Calculated properties

antifluorite lithium telluride by r2SCAN -> electronic contribution to the dielectric constant from r2SCAN 4.56
platinum digermanide (space group Pnnm) by r2SCAN -> root-mean-square band velocity at EF 6.06 10⁵ m/s, unscreened plasma frequency along a 5.00 eV, ħω_p,b 3.91 eV, ħω_p,c 3.90 eV
PdSeS (space group Pca2₁) by HSE06 -> calculated minimum vertical gap between the valence and conduction bands 1.02 eV [measured: PdSeS (alloy, Pbca): band gap 0.65 eV]
Rb₃Hf₃Ge₃TaO₁₆ (space group R3m) by r²SCANh -> ΔEf -2.75 eV atom⁻¹
Bi₃RuO₇ (space group P-1), gap: HSE06, wavelength: 193, thickness: 500 by an independent-particle absorption spectrum (r²SCAN, shifted to HSE06's gap) -> calculated energy of the absorption threshold above the fundamental gap 0.29 eV, refractive index at a wavelength of 193 nm 2.43, birefringence at a wavelength of 193 nm 0.333
GeSi7O16 (space group Cmmm), temperature: 300 by HSE06 -> c-axis κl at T = 300 K obtained by solving the BTE at the HSE06 level 79.64 W m⁻¹ K⁻¹
Ba₄SrO₄ (space group I4mm) by r2SCAN -> energy width ΔE of the transparent range above the lowest plasmon resonance 0.00 eV, width of the spectral range with hyperbolic behavior 0.00 eV, C* value in CIELAB colour space 29, L* 46, a* 27, color coordinate b* 12
AlBN₂ (space group I-42d) by r2SCAN -> electronic contribution to the dielectric constant from r2SCAN 4.51
La₂IrTe (space group R-3m) by r2SCAN -> cell volume per atom 30.4 A^3/atom
Pr₈Ni₄O₁₇ (space group C2) by r2SCAN -> shear modulus μ 73 GPa, elastic modulus 192 GPa
BiSbSe₄ (space group C2/m) by r²SCAN+rVV10 -> net magnetization 0.00 μB per atom
Tl₄MgTe₇ (space group P-42₁m) by r²SCAN+rVV10 -> net magnetization 0.00 μB per atom
NaSbS2 (space group R-3m) by r2SCAN -> shear modulus μ 29 GPa, elastic modulus 73 GPa
CaO (space group P63/mmc), temperature: 300, grain: 20 by Boltzmann equation in r²SCAN -> isotropic average of the lattice thermal conductivity tensor at 300 K (Boltzmann transport, r2SCAN meta-GGA) 43.00 W m⁻¹ K⁻¹, 300 K lattice thermal conductivity (LTC) in the lowest-κ direction from r2SCAN Boltzmann transport calculations 32.25 W m⁻¹ K⁻¹, κL,max/κL,min at 300 K (r2SCAN, BTE) 2.00, ⟨Γ/ω⟩ (phonon BTE, r2SCAN, 300 K) 1.12 %, relative coherence contribution to the lattice thermal conductivity at 300 K (BTE, r2SCAN) 0.37 %, mean phonon thermal conductivity κph at 300 K and 20 nm grain size calculated with the r2SCAN functional 11.4 W m⁻¹ K⁻¹ [measured: CaO (Fm-3m): thermal conductivity 14 W/(m K) (ceramic, pore-free)]
Cu₂SiO₃ (space group Cmc2₁) by HSE06 -> ΔEf -1.59 eV atom⁻¹
FeNiSi₄ (space group P4/mmm) by r2SCAN -> calculated band gap Eg 0.00 eV